CaGe8Mg3 (R-3m, #166) / DFT-r2SCAN / crystal density: 4.452 g/cc / average nearest-neighbor distance: 2.648 angstrom / lattice parameter a: 7.836 angstrom / c-axis length: 14.60 angstrom / ⟨dNN⟩ (Ca site, 8-fold coordination): 2.982 angstrom
Au6Ga3NbTa2 (Cmmm, #65) / DFT-r2SCAN / crystal density: 14.95 g/cc / average nearest-neighbor distance: 2.843 angstrom / lattice parameter a: 4.200 angstrom / unit-cell parameter b: 12.59 angstrom / c-axis length: 7.755 angstrom / average nearest-neighbor distance around Nb (CN = 12): 2.910 angstrom
LiSe2Y (I4_1/amd, #141) / DFT-r2SCAN / crystal density: 4.528 g/cc / average nearest-neighbor distance: 2.836 angstrom / lattice parameter a: 5.671 angstrom / c-axis length: 11.57 angstrom / ⟨dNN⟩ (Se site, 6-fold coordination): 2.855 angstrom
CuAsS2 (Pnma) / DFT-r2SCAN / crystal density: 4.310 g/cc / average nearest-neighbor distance: 2.234 angstrom / lattice parameter a: 5.931 angstrom / unit-cell parameter b: 3.607 angstrom / c-axis length: 14.59 angstrom / ⟨dNN⟩ (As site, 3-fold coordination): 2.354 angstrom
SeTeTi (P-3m1, #164) / rVV10 / crystal density: 5.506 g/cc / average nearest-neighbor distance: 2.651 angstrom / lattice parameter a: 3.693 angstrom / c-axis length: 12.99 angstrom / ⟨dNN⟩ (Ti site, 6-fold coordination): 2.694 angstrom [lab value: SeTeTi (CdI2 type, P-3m1): density = 5.79 g/cm³ (X-ray diffraction)]
tetragonal MoO4Sr / DFT-r2SCAN / crystal density: 4.686 g/cc / average nearest-neighbor distance: 1.909 angstrom / lattice parameter a: 5.411 angstrom / c-axis length: 11.98 angstrom / average nearest-neighbor distance around Sr (CN = 8): 2.598 angstrom [lab value: density = 4.662 g/cm³ (298 K), a = 5.403, c = 12.041 Å (298 K, diffraction)]
Cd3Se2Te4Zn3 (P3m1, #156) / DFT-HSE06 / crystal density: 5.527 g/cc / average nearest-neighbor distance: 2.656 angstrom / lattice parameter a: 4.376 angstrom / c-axis length: 21.78 angstrom / ⟨dNN⟩ (Zn site, 4-fold coordination): 2.627 angstrom
Ca2GePd (Amm2, #38) / DFT-r2SCAN / crystal density: 4.284 g/cc / average nearest-neighbor distance: 2.740 angstrom / lattice parameter a: 4.434 angstrom / unit-cell parameter b: 4.509 angstrom / c-axis length: 10.05 angstrom / ⟨dNN⟩ (Ca site, 13-fold coordination): 3.442 angstrom